## SbCrO3 (P4mm)
LDA results
density of states within about 0.4 eV of the Fermi energy: 0.142 states/eV per atom
maximum spin magnetic moment on a single atom: 2.727 μ_B

## 3R-moly disulfide (R3m)
HSE06@PBE results
calculated E_gap: 1.26 eV

## BiAl3O6 (R3)
SevenNet-0 (machine-learned potential) results
G_VRH: 83.93 GPa
aggregate Young's modulus Y (VRH): 214.2 GPa
elastic stiffness constant C11: 318.1 GPa
elastic stiffness constant C12: 129.6 GPa
elastic stiffness constant C13: 75.27 GPa
elastic stiffness constant C33: 257.6 GPa

## BePdF6 (R-3), (0001)-plane biaxial strain: -2.4%
PBE results
calculated minimum direct band gap: 1.574 eV

## TiWO5 (I4mm)
LDA+U results
V/N: 17.4 Å³ per atom

## Cr4AlPbC2 (P-6m2)
PET-OMat-S (machine-learned potential) results
G_VRH: 45.15 GPa
aggregate Young's modulus Y (VRH): 120.7 GPa
elastic stiffness constant C11: 215.1 GPa
elastic stiffness constant C12: 71.93 GPa
elastic stiffness constant C13: 84.20 GPa
elastic stiffness constant C33: 199.0 GPa

## AlB5N6 (P-6m2), at 2 gigapascals
PBE+D3(BJ) results
V/N: 9.3 Å³ per atom

## SrPbTi2O6 (I4mm)
PBE results
elastic stiffness constant C33: 42.71 GPa
elastic stiffness constant C44: 55.32 GPa
ν (Hill average): 0.255
vL (polycrystal): 4.538 km/s
vt (polycrystal): 2.602 km/s
θD^el: 367.4 K

## zinc-blende indium monoarsenide
GFN1-xTB (tight binding) results
G_VRH: 13.85 GPa
aggregate Young's modulus Y (VRH): 38.16 GPa
elastic stiffness constant C11: 63.30 GPa
elastic stiffness constant C12: 46.28 GPa
elastic stiffness constant C44: 19.20 GPa
ν (Hill average): 0.378
observed: shear modulus 28 GPa, Young's modulus 76 GPa (polycrystal), C11 83.29 GPa, C12 45.26 GPa (zincblende, 298 K, n-type, ultrasound), C44 39.59 GPa (zincblende, 298 K, n-type, ultrasound), Poisson's ratio 0.3

## BaTi3O6 (P4/mmm), at 12 gigapascals
PBE results
remark: doubtful: the run may have ended in a false, metastable or unconverged electronic or spin state
density of states within about 0.2 eV of the Fermi energy: 0.486 states/eV per atom
spin polarization near the Fermi level: 70.10 %

## Ta3W3N4 (P4mm)
SCAN results
density of states within about 0.2 eV of the Fermi energy: 0.269 states/eV per atom

## cadmium monoxide (CdO) (F-43m)
PBEsol+U results
G_VRH: 15.60 GPa
aggregate Young's modulus Y (VRH): 44.60 GPa
elastic stiffness constant C11: 114.0 GPa
elastic stiffness constant C12: 101.2 GPa
elastic stiffness constant C44: 27.81 GPa
ν (Hill average): 0.429

## RuCuAl (F-43m)
PBEsol results
bulk modulus B: 162 GPa

## MgIn2HfO6 (P-6m2)
MACE-MPA-0 (machine-learned potential) results
lowest Γ-point phonon frequency excluding acoustic modes (imaginary reported as negative): -74.32 1/cm

## Li8GeO6 (P6_3cm)
PBEsol results
a: 5.481 Å
c-axis length: 10.71 Å
density: 2.673 g/cm³
nearest-neighbor distance averaged over all atoms: 1.882 Å
smallest first-neighbour distance of germanium: 1.760 Å
longest center-to-vertex distance in the Ge coordination polyhedron: 1.804 Å
observed: a = 5.501, c = 10.722 Å (diffraction)

## K3TaNb2O9 (Cmmm), uniaxial strain ∥ [010]: -0.5%
PBEsol results
longest center-to-vertex distance in the Nb coordination polyhedron: 1.995 Å
mean transverse strain ε_trans: 0.136 %

## CoNi3Ge2Si2 (Pm), +4.5% (001) biaxial strain, out-of-plane dimension fixed
PBE+rVV10L results
density of states within about 0.2 eV of the Fermi energy: 0.332 states/eV per atom

## RuCo (Pm-3m)
SCAN results
remark: doubtful
formation enthalpy: 0.22 eV/atom

## HfVN2F2 (Pm)
PBEsol results
V/N: 12.2 Å³ per atom

## 21R-SiC (R3m), -1.6% biaxial strain in the (0001) plane
PBE results
calculated minimum direct band gap: 2.940 eV
observed: unstrained SiC (cubic, F-43m): smallest direct gap 6.0 eV (300 K)

## Bi2Os2O7 (Fd-3m), +1.5% biaxial strain in the (001) plane, other dimensions held
r²SCAN results
E_strain: 7.238 meV atom⁻¹
⟨σ∥⟩ (tension positive): 6.381 GPa

## gallium monoselenide (GaSe), free-standing 2D crystal, biaxial in-plane strain ε = +4%
LDA results
conduction band minimum below the vacuum level: 4.63 eV

## GaAl5N5P (P3m1)
LDA results
density of states within about 0.4 eV of the Fermi energy: 0.083 states/eV per atom

## HfNbO4 (P-4m2), uniaxial strain ∥ [100]: -4.5%
PBE results
density of states within about 0.2 eV of the Fermi energy: 0.687 states/eV per atom